Compound	Symmetry	System	Theory	Result	observed
YScN2	P4/mmm	+2% uniaxial strain along [110]	LDA	frequency of the lowest Γ-point optical mode (negative values denote imaginary frequencies) -188.0 cm^-1	-
ordered Cd₀.₅Zn₀.₅Se	R3m	-	GGA-PBE	frequency of the lowest Γ-point optical mode (negative values denote imaginary frequencies) 41.31 cm^-1	-
Al2NP	P3m1	on the lattice of Ga2NP	GGA-PBE	frequency of the lowest Γ-point optical mode (negative values denote imaginary frequencies) 150.8 cm^-1	-
Ga3PSb2	Imm2	-2.4% biaxial strain in the (010) plane	MACE-MPA-0 (machine-learned potential)	frequency of the lowest Γ-point optical mode (negative values denote imaginary frequencies) 58.26 cm^-1	-
ordered Sn₀.₅Si₀.₅O₂	Cmmm	(010) biaxial strain, ε = +0.5%	SevenNet-l3i5 (machine-learned potential)	frequency of the lowest Γ-point optical mode (negative values denote imaginary frequencies) 154.1 cm^-1	-
ordered Cd₀.₇₅Zn₀.₂₅S	P4̄3m	-	Stillinger-Weber (force field)	frequency of the lowest Γ-point optical mode (negative values denote imaginary frequencies) 130.3 cm^-1	-
ordered Sn₀.₅Si₀.₅C	P3m1	(0001) biaxial strain, ε = -2.25%	MACE-MPA-0 (machine-learned potential)	frequency of the lowest Γ-point optical mode (negative values denote imaginary frequencies) 154.0 cm^-1	-
SnSi₅ (tin silicide)	P3m1	-	SevenNet-l3i5 (machine-learned potential)	frequency of the lowest Γ-point optical mode (negative values denote imaginary frequencies) 75.69 cm^-1	-
PbGeSTe	Pmm2	-	PET-OMAD-S (machine-learned potential)	frequency of the lowest Γ-point optical mode (negative values denote imaginary frequencies) -164.6 cm^-1	-
AlCu intermetallic	P6̄m2	-	SevenNet-l3i5 (machine-learned potential)	frequency of the lowest Γ-point optical mode (negative values denote imaginary frequencies) 168.9 cm^-1	-
W₄Ag intermetallic	I4/mmm	-	GGA-PBE	frequency of the lowest Γ-point optical mode (negative values denote imaginary frequencies) 89.88 cm^-1	-
Y₂Sc₃N₅ (yttrium scandium nitride)	Immm	-	GGA-PBEsol	frequency of the lowest Γ-point optical mode (negative values denote imaginary frequencies) 102.1 cm^-1	-
potassium tetrafluoroscandate	I4̄m2	-	PET-MAD-S 1.6+D3(BJ) (machine-learned potential)	frequency of the lowest Γ-point optical mode (negative values denote imaginary frequencies) -161.2 cm^-1	-
vacancy-ordered double perovskite cesium tellurium bromide	-	-	GGA-PBEsol	frequency of the lowest Γ-point optical mode (negative values denote imaginary frequencies) 26.58 cm^-1; average ε∞ 4.249; directionally averaged long-wavelength refractive index 2.061; optical birefringence (extraordinary minus ordinary) 0.000	-
TaSiC₂	R3m	-	PET-OMat-S (machine-learned potential)	frequency of the lowest Γ-point optical mode (negative values denote imaginary frequencies) 142.8 cm^-1	-
MgTa2O6	P42/mnm	at 8 GPa	GGA-PBEsol	frequency of the lowest Γ-point optical mode (negative values denote imaginary frequencies) 41.17 cm^-1; average ε∞ 5.174; directionally averaged long-wavelength refractive index 2.275; optical birefringence (extraordinary minus ordinary) 0.109	MgTa2O6 (P42/mnm) at ambient pressure: refractive index = 2.18 (along c, direct focusing in a polarizing microscope)
rutile GeO2	P42/mnm	+6.75% shear strain between [100] and [001]	GGA-PBE	frequency of the lowest Γ-point optical mode (negative values denote imaginary frequencies) 149.3 cm^-1	-
rocksalt sodium iodide	-	-4.5% uniaxial deformation along [111], cell otherwise fixed	MACE-MPA-0 (machine-learned potential)	frequency of the lowest Γ-point optical mode (negative values denote imaginary frequencies) 107.2 cm^-1	-
xenotime-type lanthanum phosphate	-	-	PET-OMAD-S (machine-learned potential)	frequency of the lowest Γ-point optical mode (negative values denote imaginary frequencies) 70.21 cm^-1	-
hafnium oxide	P4₂/nmc	+2% uniaxial strain parallel to [001]	PET-OMat-S (machine-learned potential)	frequency of the lowest Γ-point optical mode (negative values denote imaginary frequencies) 41.91 cm^-1	-
Au₃Cd intermetallic	Pm3̄m	-	GGA-PBEsol	frequency of the lowest Γ-point optical mode (negative values denote imaginary frequencies) 74.76 cm^-1	-
cubic strontium titanate	Pm3̄m	-	GGA-PBEsol	frequency of the lowest Γ-point optical mode (negative values denote imaginary frequencies) -76.78 cm^-1; average ε∞ 6.321	electronic permittivity = 6.2 (from n squared)
ordered GeS₀.₅Se₀.₅	R3̄m	external pressure of 0.5 GPa	GGA-PBE	frequency of the lowest Γ-point optical mode (negative values denote imaginary frequencies) -106.3 cm^-1	-
HfWMo₂N₄ (hafnium tungsten molybdenum nitride)	P2/m	-	SevenNet-l3i5 (machine-learned potential)	frequency of the lowest Γ-point optical mode (negative values denote imaginary frequencies) -94.37 cm^-1	-